First-principles data

hexagonal ScSe (P63/mmc), using the ScTe cell parameters
functional: PBEsol
DOS near EF (about ±0.2 eV): 0.910 states/eV per atom
G_Hill: 28.50 GPa
VRH-averaged elastic modulus E: 65.66 GPa
elastic stiffness constant C11: 62.06 GPa
elastic stiffness constant C12: 2.07 GPa
elastic stiffness constant C13: 22.56 GPa

Au3InBi (P3m1), +2% biaxial strain in the (0001) plane
functional: r2SCAN
DOS near EF (about ±0.2 eV): 0.324 states/eV per atom
average in-plane normal stress (+ tensile, − compressive): 1.843 GPa

monoclinic CoNiSi2 (P21), +5.4% [010]/[001] shear strain
functional: WC
DOS near EF (about ±0.2 eV): 0.406 states/eV per atom

stannite Cu2MnSnS4 (I-42m)
functional: r2SCAN
DOS near EF (about ±0.2 eV): 0.055 states/eV per atom
degree of spin polarisation around EF: 34.74 %
maximum spin magnetic moment on a single atom: 4.125 Bohr magnetons
lab value: ordered moment = 4.28 μB (single crystal, for Mn, 2 K, single-crystal neutron diffraction)

MnP-type PdSi (Pnma)
functional: PBEsol
DOS near EF (about ±0.2 eV): 0.238 states/eV per atom
G_Hill: 68.62 GPa
VRH-averaged elastic modulus E: 181.6 GPa
Voigt-Reuss-Hill Poisson ratio ν_VRH: 0.323
speed of sound (longitudinal, polycrystalline): 5.847 km s⁻¹
S-wave velocity of the polycrystalline material: 2.988 km s⁻¹

tetragonal CaInZn3 (I4mm)
functional: r2SCAN
DOS near EF (about ±0.2 eV): 0.396 states/eV per atom

orthorhombic Co5NbRuW (Pmm2)
functional: TPSS
remark: doubtful: the average over energy may be far from the value at the Fermi level itself, and can even change the other way
DOS near EF (about ±0.2 eV): 0.822 states/eV per atom

orthorhombic MnPtY (Pmma), using the YNiMn cell parameters
functional: WC
DOS near EF (about ±0.2 eV): 0.717 states/eV per atom

trigonal Fe5Si (P-3m1)
functional: PBEsol
DOS near EF (about ±0.2 eV): 0.790 states/eV per atom
degree of spin polarisation around EF: -16.32 %
G_Hill: 99.09 GPa
VRH-averaged elastic modulus E: 260.0 GPa
elastic stiffness constant C11: 403.1 GPa
elastic stiffness constant C12: 154.2 GPa

tetragonal Ir2NbTiY (I-4m2)
functional: HSE03
DOS near EF (about ±0.2 eV): 0.544 states/eV per atom

monoclinic Ag4AuCuSn4 (Pm), -2% biaxial strain parallel to (001)
functional: PBEsol
remark: doubtful
DOS near EF (about ±0.2 eV): 0.331 states/eV per atom

cubic Ti (Pm-3n)
functional: r2SCAN
DOS near EF (about ±0.2 eV): 1.438 states/eV per atom
degree of spin polarisation around EF: -31.60 %
maximum spin magnetic moment on a single atom: 0.618 Bohr magnetons

MoNbS4, 2D form
functional: r2SCAN
DOS near EF (about ±0.2 eV): 0.476 states/eV per atom

hexagonal Bi2Ti3VZr3 (P-62m)
functional: PBEsol
DOS near EF (about ±0.2 eV): 0.974 states/eV per atom

CrCd3 (Pm-3m)
functional: r2SCAN
remark: not the ground state
DOS near EF (about ±0.2 eV): 0.421 states/eV per atom
Fermi-surface average of vF: 9.339 10⁵ m/s
degree of spin polarisation around EF: -5.40 %
G_Hill: 23.73 GPa
VRH-averaged elastic modulus E: 63.79 GPa
elastic stiffness constant C11: 87.22 GPa

orthorhombic PdSn, +1.6% axial strain along [010] at fixed cross-section
functional: PBEsol
DOS near EF (about ±0.2 eV): 0.243 states/eV per atom